Computed values

compound & space group & system & method & average volume per atom [Å^3/atom] & measured \\
\hline
antiperovskite Mg$_{3}$NAs & #221 & - & DFT-PBEsol & 14.9 & - \\
Sc$_{3}$CoNiZn & #139 & - & N12 & 16.0 & - \\
Sr$_{2}$LuAgF$_{8}$ & #139 & - & r²SCAN+D3(BJ)-ATM & 14.9 & - \\
Ta2MoIr & P4/mmm & - & BEEF-vdW & 16.7 & - \\
Cd$_{3}$ZnSTe$_{3}$ & #160 & - & DFT-PBEsol & 30.1 & - \\
HfSn$_{2}$PtS$_{8}$ & #12 & -1.5% biaxial strain in the (100) plane & DFT-PBEsol & 21.8 & - \\
Hg$_{4}$Cu$_{4}$As$_{3}$P & #107 & - & HISS & 18.0 & - \\
TiNi$_{2}$Si$_{2}$ & #127 & - & DFT-PBEsol & 12.0 & - \\
IrAg$_{3}$ & #221 & - & MS2 & 15.8 & - \\
Ir$_{4}$Tl$_{4}$AlB & #12 & - & r²SCAN+D3(BJ) & 17.5 & - \\
Te$_{2}$Se & #186 & - & DFT (LDA) & 27.9 & - \\
Pb$_{2}$HgS$_{3}$ & #63 & - & DFT (LDA) & 23.1 & - \\
YCu3Zn2 & Cmmm & - & PET-MAD-S 1.6 (machine-learned potential) & 15.3 & - \\
Li$_{2}$PbSSe$_{2}$ & #36 & - & PET-OMAD-S (machine-learned potential) & 24.9 & - \\
Ni3C & R-3c & +1.2% biaxial strain in the (0001) plane & hybrid DFT (HSE06) & 9.6 & - \\
YTlSSe & #187 & -3.6% uniaxial strain along [0001] & WC & 25.9 & - \\
Bi2Te3-type In$_{2}$Te$_{3}$ & - & +2.4% uniaxial strain along [0001] & HSE06+D3(BJ) & 29.3 & unstrained In2Te3 (F-43m): volume = 35.18 Å³/atom (diffraction) \\
Y$_{2}$Ni$_{2}$Cu & #71 & - & PET-OMat-S (machine-learned potential) & 18.0 & - \\
TiWCN & #31 & - & PET-OMAD-S (machine-learned potential) & 9.9 & - \\
CdB$_{2}$SiO$_{6}$ & #148 & - & MACE-MPA-0 (machine-learned potential) & 9.4 & - \\
Ti$_{2}$ZrS$_{3}$Se$_{3}$ & #156 & at 2 GPa & HSE06+D3(BJ) & 19.4 & - \\
InGa$_{4}$AlSb$_{6}$ & #156 & - & HISS+SOC & 29.4 & - \\
MgNi$_{2}$Ga & #123 & - & vdW-DF2 & 14.1 & - \\
La$_{3}$NAs$_{2}$ & #71 & - & DFT (r2SCAN) & 25.9 & - \\